formula	space group	system	measured	theory	remark	result
Fr2AgScBr2Cl4	I4/mmm	-	-	hybrid DFT (HSE06)	-	theoretical smallest direct gap 4.625 eV
Mg3Cd2HgSe6	P3m1	-	-	B3LYP	-	theoretical smallest direct gap 1.824 eV
ZrPtO4	I41md	-	-	DFT (r2SCAN)	-	theoretical smallest direct gap 1.502 eV
CuBC4N4	P-43m	biaxially strained by -1.2% in the (111) plane	-	hybrid DFT (HSE06)	-	theoretical smallest direct gap 4.977 eV
LiNb3O8	Cm	-	LiNb3O8 (P21/c): band gap = 3.71 eV (powder, diffuse reflectance)	DD-RSH-CAM	-	theoretical smallest direct gap 5.074 eV
Ba2PtH4	I4/mmm	-	-	DFT (LDA)	-	theoretical smallest direct gap 1.812 eV
Sc2InAlN4	P2/m	[100] axis strained uniaxially by +1.2%	-	hybrid DFT (HSE06)	-	theoretical smallest direct gap 2.728 eV
6H-ZnS	-	-	band gap = 3.84 eV (6H)	r²SCANh	-	theoretical smallest direct gap 3.423 eV
monoclinic ZnWO4	-	[001] axis strained uniaxially by +1.2%	-	evGW0@r²SCAN	-	theoretical smallest direct gap 4.945 eV
KTlPb2Cl6	R3	biaxially strained by +3% in the (10-10) plane	-	DD-RSH-CAM	-	theoretical smallest direct gap 4.898 eV
Au2HgSiS3Te	Cm	+2.25% (001) biaxial strain, out-of-plane dimension fixed	-	DFT (r2SCAN)	-	theoretical smallest direct gap 0.442 eV
SrO3	Aea2	fixed CaO3 cell	-	mBJ	-	theoretical smallest direct gap 5.162 eV
LiAuMoSe4	I-4	-	-	PBEsol0	-	theoretical smallest direct gap 1.096 eV
Na2ThAs2	P-3m1	-	-	vdW-DF-cx	-	theoretical smallest direct gap 1.514 eV
Cs2HfSe3	Cmcm	-	-	hybrid DFT (HSE06)	-	theoretical smallest direct gap 2.453 eV
ordered Mg0.5Cd0.5S	R3m	[0001] axis strained uniaxially by +0.5%	-	hybrid DFT (HSE06)	-	theoretical smallest direct gap 2.949 eV
AuBS2	P21	on the lattice of AgBS2	-	hybrid DFT (HSE06)	-	theoretical smallest direct gap 1.618 eV
PdS6F2	C2/m	-	-	hybrid DFT (HSE06)	-	theoretical smallest direct gap 2.571 eV
Y2ScCu3O6	C2/m	-	-	r²SCAN+D3(BJ)	-	theoretical smallest direct gap 2.769 eV
4H-SiC	P63mc	biaxially strained by -1.5% in the (11-20) plane	unstrained SiC (cubic, F-43m): smallest direct gap = 6.0 eV (300 K)	DD-r²SCANH	-	theoretical smallest direct gap 4.697 eV
rock-salt SrS	-	-	smallest direct gap = 4.83 eV (NaCl type, single crystal, 2 K, direct gap at X point)	hybrid DFT (HSE06)	-	theoretical smallest direct gap 3.992 eV
MgSbS2Br	C2/m	-	-	hybrid DFT (HSE06)	-	theoretical smallest direct gap 2.614 eV
ordered SnS1.5Se0.5	Ima2	biaxially strained by -1% in the (001) plane	-	LDA+SOC	-	theoretical smallest direct gap 0.625 eV
Be2Cd2S3Se	P3m1	-	-	hybrid DFT (HSE06)	-	theoretical smallest direct gap 2.037 eV
In2AlP2As	Cm	-	-	PBE0	-	theoretical smallest direct gap 2.327 eV
ordered Cd0.25Mg0.75O	R3m	-	-	hybrid DFT (HSE06)	-	theoretical smallest direct gap 2.599 eV; hole mass (harmonic mean over directions) 1.288 m_e
AlGe2Sb	I-42d	on the lattice of GaGe2Sb	-	evGW0@PBEsol	-	theoretical smallest direct gap 0.767 eV
NaZnSeH	R-3m	+1.5% biaxial strain in the (11-20) plane	-	hybrid DFT (HSE06)	-	theoretical smallest direct gap 3.271 eV
Mg3MoP4	Pmn21	-	-	hybrid DFT (HSE06)	-	theoretical smallest direct gap 1.439 eV
LaAlSb2S6	R3m	-	-	HSE06+D3(BJ)	-	theoretical smallest direct gap 1.316 eV; hole mass (harmonic mean over directions) 0.958 m_e
Rb4AlGa3Si2Ge2	Imm2	+0.8% uniaxial strain along [001]	-	hybrid DFT (HSE06)	doubtful: the k-mesh, or the interpolation on it, may be too coarse	theoretical smallest direct gap 0.627 eV
Sr3Ti2ZrO9	P-3m1	+1.2% biaxial strain in the (0001) plane	-	HSE03	-	theoretical smallest direct gap 3.579 eV